Computed values

Crystal; Space group; System; Method; Remark; Result; experiment
CGe12Si3; P3m1; -; PET-OMAD-S (machine-learned potential); -; K0 74 GPa; -
Au2ZnSiTe4; I-4; -; TPSSh; -; theoretical band gap 0.50 eV; -
LaAlTa2O8; Imm2; -; r2SCAN+D3(BJ); -; electron band mass 1.26 m0; -
rhombohedral barium titanium oxide; -; +0.8% (11-20) biaxial strain; MACE-MPA-0 (machine-learned potential); -; "total energy per atom referenced to zero strain 1.199 meV per atom; average in-plane stress (tensile positive) 1.735 GPa"; -
HfAl7; Fm-3m; keeping the HfGa7 lattice; r2SCAN; -; "e-ph coupling constant 0.668; mean free path of electrons at 300 K 6.279 nm"; -
B2AsN; P-4m2; at 8 GPa; HSE06; -; theoretical Eg^dir 0.861 eV; -
Ag2B2SeTe3; C2; +3% biaxial strain in the (001) plane; LDA; -; "total energy per atom referenced to zero strain 9.699 meV per atom; average in-plane stress (tensile positive) 2.193 GPa"; -
CoCuAl; I4mm; uniaxially strained by -3.6% along [110]; WC; -; "DOS near EF (about ±0.2 eV) 0.550 states/eV per atom; ⟨vF⟩ 3.538 10⁵ m/s"; -
YWN3; Ama2; -; LDA; -; theoretical band gap 1.40 eV; -
Al2BP2As; I-4m2; -0.8% (001) biaxial strain; PBEsol on HSE06 bands + SOC; -; "directionally averaged electron mobility at 300 K 451.4 cm2/V·s; electron mobility μn (avg. in strained plane, T = 300 K) 629.9 cm2/V·s; electron drift mobility at 300 K, perpendicular to the strain plane 94.58 cm2/V·s; one-third of the trace of the hole mobility tensor at 300 K 431.1 cm2/V·s; average μh in the strain plane at 300 K 449.0 cm2/V·s; μh (300 K, perpendicular to the strained plane) 395.3 cm2/V·s"; -
Zr2AuAs4; P-4m2; keeping the Zr2CuAs4 lattice; HSE06; without LO-TO splitting; highest Γ-point phonon frequency 246 cm⁻¹; -
osmium diantimonide; Pnnm; -; r2SCAN; -; volume per atom 21.7 Å^3/atom; volume = 20.95 Å³/atom (diffraction)
Ga5NAs4; R3m; -; HSE06; -; volume per atom 20.5 Å^3/atom; -
YIr; P6_3/mmc; -; HSE06; doubtful: it relaxed to a cell whose proportions differ from the given one's by over 8%; volume per atom 22.4 Å^3/atom; YIr (Pm-3m): volume = 19.65 Å³/atom (diffraction)
InPO2S2; P1; -; SevenNet-0 (machine-learned potential); without LO-TO splitting; highest Γ-point phonon frequency 934 cm⁻¹; -
BaSr2CaO4; P4/mmm; -; r2SCAN+D3(BJ)-ATM; -; "directionally averaged hole effective mass (harmonic mean) 0.844 m0; highest zone-center phonon frequency of the computed cell 346.9 cm⁻¹"; -
NaOsF6; R-3; -; PBEsol; -; volume per atom 13.7 Å^3/atom; -
InGaPSb; P222_1; -; HSE06; -; highest zone-center phonon frequency of the computed cell 304.4 cm⁻¹; -
ZrZn3; P6_3/mmc; -; r2SCAN; -; volume per atom 16.0 Å^3/atom; -
ScSbS2; P1; -; r2SCANh; -; theoretical Eg^dir 1.830 eV; -
TiNbAlC; P-3m1; -; HSE06; -; DOS near EF (about ±0.2 eV) 0.223 states/eV per atom; -
hexagonal dilithium peroxide; -; -1% (11-20) biaxial strain; PBEsol; -; volume per atom 7.9 Å^3/atom; unstrained LiO (P63/mmc): volume = 8.47 Å³/atom (diffraction)
BaMgIn3; I4mm; -; HSE06; -; heat of formation -0.41 eV atom⁻¹; -
MgZnIn4O8; F-43m; uniaxially strained by -2.25% along [111]; r2SCAN; -; theoretical band gap 2.22 eV; -